| crystal | space group | case | functional | remark | result | experiment |
|---|---|---|---|---|---|---|
| GeGaSbTe₄ | - | free-standing 2D crystal | HSE06 | - | computed electronic band gap 0.3 eV | - |
| PtInTl | F-43m | - | r2SCAN | - | ΔHf -0.3 eV/atom | - |
| gallium scandium aluminum oxide GaScAl₂O₆ | R3 | (0001) in-plane biaxial strain of -0.75% | LDA | - | reciprocal of the direction-averaged inverse hole effective mass 1.591 mₑ | - |
| intermetallic Fe₄Co₃Ni | Im3̄m | +2% axial strain in the [111] direction | PBE | - | cell parameter a 5.705 Å; theoretical density 8.212 g cm⁻³; average nearest-neighbor distance ⟨dNN⟩ 2.457 Å; minimum first-shell distance around Fe 2.457 Å; longest Fe–X distance (X = first-shell neighbor) 2.510 Å; strain averaged over the two transverse directions -0.455 % | - |
| Ti2P4Te | P-6m2 | - | PET-OMAD-S (machine-learned potential) | - | ΔHf 0.0 eV/atom | - |
| V₂Ti₄CN | P3̄m1 | - | SevenNet-0 (machine-learned potential) | without LO-TO splitting | highest optical phonon frequency at Γ 590 cm^-1 | - |
| intermetallic NiMn | R3̄m | - | PBEsol | - | density of states N(E) averaged over approximately EF ± 0.2 eV 1.735 states/eV per atom; average vF 2.652 10⁵ m/s; maximum local spin moment 0.001 μ_B | - |
| CuPt-ordered In₂SbAs | R3m | - | PET-OMat-S (machine-learned potential) | - | E − E(P4̄m2 ordering) 3.677 meV atom⁻¹ | - |
| intermetallic Ni₂InSn | Fm3̄m | - | PBE | - | density of states N(E) averaged over approximately EF ± 0.2 eV 0.338 states/eV per atom; average vF 7.765 10⁵ m/s | - |
| cesium copper scandium bromide Cs₂CuScBr₆ | P4/mmm | - | PET-OMAD-S (machine-learned potential) | - | atomic volume 31 A^3/atom | - |
| bismuth aluminum oxide BiAlO₃ | P6₃/mmc | lattice parameters set to InAlO₃ values | r2SCAN | - | computed Eg (direct) 2.123 eV | - |
| W₂SSe₂Te | P3m1 | P3m1 chemical order, 5% hetero-pairs | LDA | doubtful: it includes the strain energy of another functional's geometry | energy difference ΔE with respect to the P3m1 arrangement having 0% dissimilar-atom pairs 0.749 meV atom⁻¹ | - |
| cadmium zinc oxide CdZn₃O₄ | Cm | lattice parameters set to MgZn₃O₄ values | r2SCAN | - | average nearest-neighbor distance ⟨dNN⟩ 1.945 Å; ⟨d⟩ from the Cd site to its 4 NNs 2.112 Å | - |
| tungsten vanadium oxide WVO₄ | Cmmm | - | MACE-MPA-0 (machine-learned potential) | doubtful: it relaxed to a cell whose proportions differ from the given one's by over 8% | atomic volume 12 A^3/atom | - |
| sodium chromium oxide NaCrO₂ | C2/m | - | MACE-MPA-0 (machine-learned potential) | - | atomic volume 11 A^3/atom | - |
| Bi2Te2S | R-3m | - | HSE06 | - | computed electronic band gap 0.5 eV | band gap = 0.22 eV (polycrystal, from the Seebeck coefficient against temperature) |
| barium tin sulfide BaSnS₂ | P2₁/c | - | PBEsol | - | mean high-frequency relative permittivity 7.783; mean long-wavelength refractive index 2.790 | - |
| tungsten vanadium carbide WVC₂ | Pmm2 | - | optB86b-vdW | - | atomic volume 10 A^3/atom | - |
| Ba2La2MnO6 | I4/mmm | -1.5% uniaxial strain along [110], other dimensions held | MACE-MPA-0 (machine-learned potential) | - | ΔE vs. the undeformed cell 1.778 meV atom⁻¹; uniaxial stress σ (positive in tension) -2.211 GPa | - |
| Ga₂ScPO₇ | Cm | - | HSE06 | - | computed electronic band gap 6.1 eV | - |
| Ca5Ga2As6 | Pbam | at 2 GPa | r2SCAN | - | longest Ga–X distance (X = first-shell neighbor) 2.660 Å; (V − V0)/V0 -3.401 % | - |
| indium aluminum gallium oxide In₂AlGaO₆ | R3 | - | MACE-MPA-0 (machine-learned potential) | - | atomic volume 11 A^3/atom | - |
| In₅BN₆ | P31m | - | PBEsol | without LO-TO splitting | highest optical phonon frequency at Γ 802 cm^-1 | - |
| L12 Fe3Pt | Pm-3m | +2% biaxial strain in the (001) plane | r2SCAN | - | density of states N(E) averaged over approximately EF ± 0.2 eV 0.740 states/eV per atom; average vF 3.504 10⁵ m/s; spin polarization around the Fermi energy -62.94 %; maximum local spin moment 3.071 μ_B; ΔE vs. the undeformed cell -11.86 meV atom⁻¹; mean biaxial stress (tension positive) -3.775 GPa | unstrained Fe3Pt (Pm-3m): ordered moment = 2.7 μB (for Fe) |
| gallium aluminum indium phosphide Ga₆AlInP₈ | Pm | -0.8% axial strain in the [010] direction | PBE | - | atomic volume 21 A^3/atom | - |
| Pb2SSe | R-3m | - | PBE | - | ΔHf -0.6 eV/atom | - |
| RuCuAl2 | Cmme | -1.2% uniaxial strain along [100] | r2SCAN | - | density of states N(E) averaged over approximately EF ± 0.2 eV 0.438 states/eV per atom; ΔE vs. the undeformed cell 1.962 meV atom⁻¹; uniaxial stress σ (positive in tension) -4.172 GPa | - |
| platinum sulfide PtS₂ | P3̄m1 | - | LDA | - | lowest zone-center optical phonon frequency (negative if imaginary) 295.2 cm^-1 | - |
| SrLaGaO4 | I4mm | - | PW91 | doubtful: it includes the strain energy of another functional's geometry | ΔHf -2.7 eV/atom | - |
| In₂SeS | P6̄m2 | (0001) in-plane biaxial strain of -0.75% | PET-OMat-S+D3(BJ) (machine-learned potential) | - | atomic volume 28 A^3/atom | - |
| intermetallic CuSn₄ | Ccce | (010) in-plane biaxial strain of +1.5% | MACE-MPA-0 (machine-learned potential) | - | atomic volume 25 A^3/atom | - |
| Cs₃BrI₂ | P4/mmm | - | LDA | - | lowest zone-center optical phonon frequency (negative if imaginary) 32.26 cm^-1 | - |